First-principles data

Compound  Space group  Case  Functional  Remark  Result  measured
Mn6ZnSnC2  P4/mmm  -  DFT (PBEsol)  -  magnetic moment per atom 0.82 μB per atom  MnSn0.166667Zn0.166667C0.333333 (alloy, Pm-3m): saturation moment per atom 0.192 μB (1.8 K, isothermal magnetization M(H))
M'-lutetium tantalate  P2/c  uniaxial strain ∥ [010]: +1.5%  SevenNet-l3i5 (machine-learned potential)  -  cell volume per atom 12.7 Å³/atom  unstrained LuTaO4 (P2/c): volume 11.92 Å³/atom (diffraction)
B₆NSb₅  P3m1  -  DFT (LDA)  -  E_f 0.55 eV atom⁻¹  -
NiNbSi₄  F222  -  WC  -  DOS within ~0.2 eV of E_F 0.708 states/eV per atom  -
hafnium silicate  Cmmm  shear strain of +3% between the [010] and [100] directions  SCAN  -  calculated minimum direct band gap 2.442 eV  -
rock-salt germanium monosulfide  Fm-3m  at p = 10 GPa  DFT (LDA)  without LO-TO splitting  ω_max(Γ) 33 1/cm  -
GaIn₂PSb₂  P3m1  -  DFT (PBE)  -  elastic stiffness coefficient c44 22.31 GPa; isotropic Poisson ratio (VRH) 0.270; Vickers hardness H_V from an empirical formula 3.660 GPa; polycrystalline longitudinal sound velocity 3.869 km s⁻¹; S-wave velocity of the polycrystalline material 2.171 km s⁻¹; θ_D from the mean sound velocity 229.3 K  -
SnHfS₄  P-3m1  uniaxial strain ∥ [11-20]: -0.5%  PBE+D3(BJ)  -  strain energy per atom 0.225 meV per atom; uniaxial normal stress (compression negative) -0.648 GPa  -
AlGaYN₃  Imm2  -  DFT (PBEsol)  -  electron effective mass 0.18 m0  -
CdPbRb₂Cl₆  P4/mmm  -  HSE06@PBE  -  calculated band gap 1.81 eV  -
omeiite (OsAs₂)  -  +1.5% (010) biaxial strain  DFT (PBE)  -  directionally averaged hole effective mass (harmonic mean) 1.133 m0; strain energy per atom 8.571 meV per atom; average of the two in-plane principal stresses (tension taken as positive) 5.257 GPa  -
ordered Ge₀.₃₇₅Si₀.₆₂₅  P3m1  -  PBE0  doubtful: the step to a band edge, which was taken from another method's bands, may not hold here  calculated minimum direct band gap 1.636 eV  -